Computed values

Task: estimate the PET-MAD-S 1.6 (machine-learned potential) result for a (100)-oriented marcasite-type RuAs$_2$ surface (10.9 Å film).
Answer: surface formation energy 2.10 J m-2

Q: What does AM05 give for a (010)-oriented In1 Sn1 surface [C2/m] (5.7 Å film) (remark: doubtful: it includes the strain energy of another functional's geometry)?
A: The surface formation energy is 0.38 J m-2.

Task: estimate the GGA-PBE result for a neutral Se vacancy in Hg2 S1 Se1 [P3m1] (36-atom cell).
Answer: mean outward displacement of first-shell atoms from the defect site 0.537 Å and maximum host-atom displacement Δr$_{max}$ 0.579 Å

Task: estimate the PET-OMat-S (machine-learned potential) result for CoPdAs [Pnma].
Answer: enthalpy of formation -0.31 eV/atom

Q: What does GGA-PBEsol give for a (11-20)-oriented δ-WN surface (10.0 Å film)?
A: The density of states within about 0.2 eV of the Fermi energy is 0.485 states/eV per atom.

Q: What does HSE06@PBE give for a sheet of NbSeSBr2 [P-1] (2 layers)?
A: The ionization energy is 5.47 eV.

Q: What does PBE0@PBE give for a (100)-oriented Ga1 O4 P1 surface [I-4] (4.9 Å film)?
A: The theoretical E$_g$ (direct) is 5.722 eV.
In experiments on bulk Ga1 O4 P1 (P3121), the band gap is 7.1 eV.

Task: estimate the PET-MAD-S 1.6 (machine-learned potential) result for the (110) surface of Ta4SeS [P4mm] (9.4 Å film).
Answer: surface formation energy 1.53 J m-2

Task: estimate the r²SCAN result for Ga substituting for Sn in SnGe2SiO8 [C2/m] (1 in 4).
Answer: cell parameter a 8.772 Å, cell parameter along the b axis 5.823 Å, length of lattice vector c 4.449 Å, ⟨d⟩ from the doped site to its 6 NNs 1.968 Å and ΔV$_{atom}$/V$_{atom}$ -1.084 %

Q: What does GGA-PBEsol give for the (11-20) surface of SnSi3 [R3m] (4.0 Å film, hydrogen-capped)?
A: The theoretical bandgap energy is 1.97 eV.

Task: estimate the GGA-PBE result for Na2HfWO6 [R-3] (remark: doubtful).
Answer: CBM effective mass 0.54 m_0

Q: What does GGA-PBE give for a (001)-oriented Ni1 Si1 Ti1 surface [P4/nmm] (12.4 Å film)?
A: The surface formation energy is 1.81 J m-2.

Q: What does r²SCAN give for a (100)-oriented orthorhombic perovskite CaRuO$_3$ surface (8.3 Å film) (remark: doubtful: it includes the strain energy of another functional's geometry)?
A: The surface formation energy is 1.47 J m-2.

Task: estimate the SevenNet-0 (machine-learned potential) result for Co1 Sc1 Sn1 [Fmmm] (remark: doubtful: it relaxed to a cell whose proportions differ from the given one's by over 8%; without LO-TO splitting).
Answer: highest Γ-point phonon frequency 241 cm-1

Task: estimate the PBE+D3(BJ) result for a freestanding sheet of Cu2 S2 Se2 W1 [P2] (2 layers).
Answer: electron affinity 4.12 eV

Q: What does HSE give for a (100)-oriented theta-Al$_2$O$_3$ surface [C2/m] (5.8 Å film)?
A: The ionization energy is 8.26 eV.

Q: What does GLLB-SC give for S2 Sn1 Zn1 [R3m]?
A: The CBM effective mass is 0.53 m_0.

Q: What does GGA-PBEsol give for Pr [Fm-3m]?
A: The volume is 22.7 Å^3/atom.
Experimentally, Pr (P63/mmc) has a volume of 34.56 Å³/atom (diffraction).

Task: estimate the GGA-PBE result for zinc blende CoN (remark: doubtful).
Answer: enthalpy of formation 0.15 eV/atom

Task: estimate the GGA-PBE result for Bi substituting for Pb in PbSnSe2 [R-3m] (1 in 7) (remark: doubtful).
Answer: substitution energy 0.91 eV

Task: estimate the PET-OMAD-S (machine-learned potential) result for a neutral As vacancy in B1 AlAs (54-atom cell, Al-rich).
Answer: formation energy 0.90 eV

Q: What does MACE-MPA-0 (machine-learned potential) give for O4 Ta1 Y1 [P2$_1$]?
A: The volume is 12.3 Å^3/atom.
Experimentally, O4 Ta1 Y1 (P2/c) has a volume of 12.21 Å³/atom (diffraction).

Task: estimate the HSE result for Mo2 S1 Te3 [P-3m1].
Answer: theoretical E$_{LUMO}$ − E$_{HOMO}$ 0.190 eV

Task: estimate the PET-OMat-S+D3(BJ) (machine-learned potential) result for Mg on the Zn site in ZnGeO$_3$ ilmenite (1 in 8).
Answer: substitution energy -3.04 eV

Task: estimate the GGA-PBEsol result for a (100)-oriented Cs1 Cu1 O1 surface [Cmcm] (11.8 Å film).
Answer: surface formation energy 0.22 J m-2

Q: What does MACE-MPA-0 (machine-learned potential) give for Fe4Co6MnPdNi4 [Fmmm]?
A: The bulk modulus B$_0$ is 163 GPa.

Q: What does GGA-PBEsol give for the (11-20) surface of CoCuSi4 [R-3m] (7.7 Å film)?
A: The E$_{vac}$ − E$_F$ is 4.64 eV.

Task: estimate the r²SCAN result for Ga on the Li site (next to 4 Li, 1 Na and 3 Sc) in Li6 Na1 Sc1 [R-3m] (1 in 24).
Answer: density of states within about 0.4 eV of the Fermi energy 0.650 states/eV per atom

Q: What does PET-OMat-S (machine-learned potential) give for Cd3CoSeS3 [Amm2]?
A: The Hill shear modulus is 20.31 GPa, the E$_{VRH}$ is 53.96 GPa, the Γ-point frequency of the computational cell's topmost phonon branch is 273.6 cm-1, the mixing enthalpy with respect to Amm2 Cd$_3$CoS$_4$ and Amm2 Cd$_3$CoSe$_4$ is 19.82 meV atom⁻¹, the ν (Hill average) is 0.328 and the isotropic aggregate V$_P$ is 4.080 km/s.

Q: What does GGA-PBEsol give for the (001) surface of rutile TiO2 [P42/mnm] (7.4 Å film)?
A: The avg. NN distance r$_{NN}$ is 1.864 Å, the slab thickness d between the centres of the outermost atoms is 5.897 Å and the shortest interatomic distance d$_{min}$ is 1.799 Å.

Task: estimate the GGA-PBEsol result for a (100)-oriented As1 Cu2 surface [P4/nmm] (3.7 Å film).
Answer: density of states within about 0.2 eV of the Fermi energy 0.797 states/eV per atom

Q: What does SevenNet-l3i5 (machine-learned potential) give for a neutral Ga vacancy (site 1 of 4) in Al1 Ga4 In1 N6 [P3m1] (36-atom cell, from the pure elements)?
A: The formation energy is 6.93 eV.